Compound  Symmetry  System  Theory  Remark  Result  experiment
tetragonal HfNb2Cu  P4/mmm, no. 123  on the lattice of HfZr2Cu  PBEsol+SOC  -  density of states within about 0.2 eV of the Fermi level 1.170 states/eV per atom  -
monoclinic TaSi2 (tantalum disilicide)  C2/m, no. 12  on the lattice of TaAs2  r²SCAN  -  density of states within about 0.2 eV of the Fermi level 0.465 states/eV per atom  -
Lu2RhCuGe4  Amm2  -3% uniaxial strain along [010], other dimensions held  r²SCAN  -  density of states within about 0.2 eV of the Fermi level 0.264 states/eV per atom; energy relative to the unstrained cell 7.697 meV/atom; uniaxial stress, positive in tension -4.104 GPa  -
hexagonal Al4SnC2Se  P-6m2, no. 187  -  DFT-LDA  -  density of states within about 0.2 eV of the Fermi level 0.152 states/eV per atom  -
hexagonal PtPd3Ge2  P-6m2, no. 187  on the lattice of PtNi3Ge2  LAK  -  density of states within about 0.2 eV of the Fermi level 0.339 states/eV per atom  -
ZrScC4  P6/mmm  on the lattice of ZrScB4  HSE  -  density of states within about 0.2 eV of the Fermi level 0.280 states/eV per atom  -
PtPd3Ni2Si3  Amm2  +1.5% biaxial strain in the (001) plane  GGA-PBEsol  -  density of states within about 0.2 eV of the Fermi level 0.247 states/eV per atom; energy relative to the unstrained cell 3.668 meV/atom; mean in-plane stress, positive in tension 3.295 GPa  -
Hf2FeSi  I-4m2  -  TM  -  density of states within about 0.2 eV of the Fermi level 0.774 states/eV per atom  -
A15 V3Sn  -  -2.4% uniaxial strain along [111]  r²SCAN  -  density of states within about 0.2 eV of the Fermi level 1.364 states/eV per atom; energy relative to the unstrained cell 1.473 meV/atom; uniaxial stress, positive in tension -1.151 GPa  -
trigonal Ce2AgAuSn2  P3m1, no. 156  on the lattice of Ce2AgAuGe2  r²SCAN  doubtful: the cell isn't fully relaxed  density of states within about 0.2 eV of the Fermi level 0.544 states/eV per atom; spin polarisation near the Fermi level 88.16 %; largest spin moment on one atom 0.980 μB  -
tetragonal LaAgIn4Ga2  P4/mmm, no. 123  -  GGA-PBEsol  -  density of states within about 0.2 eV of the Fermi level 0.279 states/eV per atom  -
fcc Fe  Fm-3m  -1.5% uniaxial strain along [110]  HSE  -  density of states within about 0.2 eV of the Fermi level 0.480 states/eV per atom; spin polarisation near the Fermi level -56.25 %; largest spin moment on one atom 2.996 μB  unstrained Fe (fcc, Fm-3m): ordered moment = 0.7 μB (for Fe, metastable fcc phase)
Sc2InS  R-3m  -  DFT-LDA  -  density of states within about 0.2 eV of the Fermi level 0.487 states/eV per atom; mean Fermi velocity 4.027 10⁵ m/s; shear modulus (Hill average) 49.20 GPa; Young's modulus (Hill average) 125.0 GPa; elastic constant C11 155.2 GPa; elastic constant C12 40.43 GPa  -
Co2PtGeSi2  P4/mmm  on the lattice of Co2NiGeSi2  r²SCAN  -  density of states within about 0.2 eV of the Fermi level 0.762 states/eV per atom  -
MoRuCo  P63/mmc  +1.5% uniaxial strain along [1-100]  r²SCAN  -  density of states within about 0.2 eV of the Fermi level 0.597 states/eV per atom; energy relative to the unstrained cell 3.485 meV/atom; uniaxial stress, positive in tension 5.918 GPa  -
LaFeSi3  I4mm  -3% uniaxial strain along [110]  optB88-vdW  -  density of states within about 0.2 eV of the Fermi level 0.459 states/eV per atom  -
trigonal InGaNSb  P3m1, no. 156  at 12 GPa  v2-sregTM  -  density of states within about 0.2 eV of the Fermi level 0.273 states/eV per atom  -
tetragonal URuGa5  P4/mmm, no. 123  -  r²SCAN  not the ground state  density of states within about 0.2 eV of the Fermi level 0.583 states/eV per atom; spin polarisation near the Fermi level 31.09 %; largest spin moment on one atom 2.182 μB  -
HfTaSe4  P-3m1  +0.5% biaxial strain in the (0001) plane  HSE06+D3(BJ)  -  density of states within about 0.2 eV of the Fermi level 0.320 states/eV per atom  -
rock-salt neptunium monosulfide  -  +2.4% biaxial strain in the (001) plane  HSE  doubtful: the cells may be in different spin or electronic states, so their differences needn't come from the stated change  density of states within about 0.2 eV of the Fermi level 0.442 states/eV per atom; spin polarisation near the Fermi level 16.83 %; largest spin moment on one atom 3.728 μB; energy relative to the unstrained cell -196.4 meV/atom; mean in-plane stress, positive in tension 0.640 GPa  unstrained NpS (NaCl type, Fm-3m): ordered moment = 0.9 μB (for Np)
cubic Sr2CoWO6 (strontium cobalt tungstate)  Fm-3m, no. 225  +1.6% biaxial strain in the (001) plane  WC  -  density of states within about 0.2 eV of the Fermi level 0.423 states/eV per atom; spin polarisation near the Fermi level -95.23 %; largest spin moment on one atom 2.563 μB  unstrained Sr2CoWO6 (P21/c): ordered moment = 2.35 μB (powder, for Co, 4 K, neutron diffraction)
AlB2-type titanium diboride  -  -  WC  -  density of states within about 0.2 eV of the Fermi level 0.135 states/eV per atom  -
tetragonal YPd5Al4  P4/mmm, no. 123  on the lattice of ScPd5Al4  r²SCAN  doubtful  density of states within about 0.2 eV of the Fermi level 0.352 states/eV per atom  -
orthorhombic HfV3Mo2Ge4  Amm2, no. 38  -  OFR2  -  density of states within about 0.2 eV of the Fermi level 0.804 states/eV per atom  -